- HfTaS2Se2 (Pm, monoclinic): optB88-vdW V/N 22 A^3/atom
- AlGaNP (No. 156): PBEsol V/N 15 A^3/atom
- AgSbO<sub>3</sub> (silver antimonate) (No. 167): AM05 V/N 12 A^3/atom [expt.: AgSbO3 (Fd-3m): volume 13.44 Å³/atom (298 K, diffraction)]
- InTe (indium monotelluride) (No. 160): PET-MAD-S 1.6+D3(BJ) (machine-learned potential) V/N 35 A^3/atom [expt.: InTe (Fm-3m): volume 29.22 Å³/atom (diffraction)]